Simulation summary

Task: estimate the revPBE result for spinel CdCr2Se4 [Fd-3m].
Answer: lattice constant a 10.955 Å
As measured, it has a = 10.755 Å (spinel).

Q: What does r2SCAN+rVV10 give for δ-CsPbI₃ [Pnma]?
A: The lattice constant a is 10.448 Å, the lattice constant b is 4.789 Å and the lattice constant c is 17.746 Å.
Experiment gives CsPbI3 (Pnma) a = 10.434, b = 4.79, c = 17.761 Å (293 K, diffraction, on the paper's own axes).